Computed values

MgLu2HfO6 (R-3) was studied in PET-OMAD-S+D3(BJ) (machine-learned potential), where its bulk elastic modulus equals 152 GPa.
CsC2O2 (C2/m) (+2.4% uniaxial strain along [010], other dimensions held) was studied in MS1, where its E_strain equals 0.963 meV/atom and its uniaxial normal stress (compression negative) equals 0.949 GPa.
Within PET-OMat-S (machine-learned potential), CeNi2B2C (I4/mmm) is found to have an average volume per atom of 11.2 Å^3/atom.
Within SevenNet-l3i5 (machine-learned potential), Sr4TeSe3 (P4/mmm, tetragonal) is found to have a bulk elastic modulus of 37 GPa.
Within r2SCAN+D3(BJ), Mg2Cd2STe3 (Cm, monoclinic) (-3.6% biaxial strain in the (001) plane) is found to have a calculated energy band gap of 1.63 eV.
LuRuZn2 (I4/mmm) was studied in revTPSS, where its electronic DOS in a window of about ±0.2 eV centered on the Fermi energy equals 0.378 states/eV per atom and its Fermi-surface average of vF equals 6.062 10⁵ m/s.
Within BLYP, MgTa3B8 (P6/mmm) is found to have a ΔHf of -0.45 eV/atom.
Within DFT-PBEsol, Sn2Pb2CGe3 (Pmm2, orthorhombic) is found to have a mass density of 6.923 g/cm³, a mean nearest-neighbor separation of 2.531 Å, a cell length a of 4.140 Å, a cell length b of 4.231 Å, a c lattice constant of 12.08 Å and a d_avg (Pb site to first-shell neighbours) of 2.599 Å.
Within optB88-vdW, MgCd5Se4Te2 (P31m, trigonal) (remark: doubtful: it includes the strain energy of another functional's geometry) is found to have a ΔHf of -0.64 eV/atom.
Within rVV10, AlSiS3 (P-31m, trigonal) is found to have a ΔHf of -0.90 eV/atom.
1T-hafnium disulfide (-3% uniaxial strain along [11-20]) was studied in r2SCAN+D3(BJ), where its E_strain equals 10.05 meV/atom and its uniaxial normal stress (compression negative) equals -4.829 GPa.
Within r2SCAN+SOC, IrPd3Al4 (P4/mmm, tetragonal) is found to have a ΔHf of -0.92 eV/atom.
HfTiVN3 (Imm2) was studied in DFT (LDA), where its calculated energy band gap equals 0.00 eV.
GaAlS2Se (Cm, monoclinic) (-0.5% biaxial strain in the (100) plane) was studied in DFT-HSE06, where its calculated energy band gap equals 2.97 eV.
SrPbCu2P2 (P-3m1, trigonal) (on the lattice of SrPbCu2As2) was studied in DFT-r2SCAN, where its min. optical phonon freq. at Γ (imag. as negative) equals 37.54 cm-1.
Within GFN1-xTB (tight binding), rock salt lead telluride (+3.6% uniaxial strain along [111]) is found to have a min. optical phonon freq. at Γ (imag. as negative) of -54.76 cm-1.
Ti3Ru (P4/mmm, tetragonal) was studied in AM05, where its average volume per atom equals 15.4 Å^3/atom.
Cu2ZrP2 (P-3m1, trigonal) (+1.5% uniaxial strain along [0001]) was studied in PET-OMat-S (machine-learned potential), where its min. optical phonon freq. at Γ (imag. as negative) equals 105.1 cm-1.
Within DFT-PBEsol, La2RhPtGa6 (Amm2) is found to have an electronic DOS in a window of about ±0.4 eV centered on the Fermi energy of 0.524 states/eV per atom, a G_VRH of 33.53 GPa, a polycrystalline Young's modulus (Hill) of 90.17 GPa, a frequency of the highest optical mode at Γ in the computed cell of 254.9 cm-1, an alloy formation enthalpy from the I4mm parent compounds LaPtGa3 and LaRhGa3 of 2.240 meV/atom and a Poisson's ratio (Hill) of 0.345.
Within MACE-MPA-0 (machine-learned potential), MoCu2 (P6/mmm, hexagonal) is found to have a stiffness matrix element C44 of 54.44 GPa, a Poisson's ratio (Hill) of 0.337, a longitudinal sound speed in the polycrystalline material of 5.754 km/s, a transverse acoustic velocity vT in polycrystalline form of 2.852 km/s and a Debye temperature derived from elastic moduli of 405.3 K.
Pb4SnSTe4 (R3m, rhombohedral) was studied in PET-OMAD-S (machine-learned potential), where its ΔHf equals -0.38 eV/atom.
C6H4ClNO2 (P1, triclinic) (at 2 GPa) was studied in rVV10, where its average volume per atom equals 9.9 Å^3/atom. When C6H4ClNO2 (P1) at ambient pressure is measured, the volume is 11.08 Å³/atom (90 K, diffraction).
Al6WO12 (R-3) was studied in MS1 (remark: doubtful), where its hole effective mass (harmonic mean over directions) equals 1.010 mₑ.
Ba2YZrO6 (C2/m) was studied in DFT-HSE06, where its bulk elastic modulus equals 121 GPa.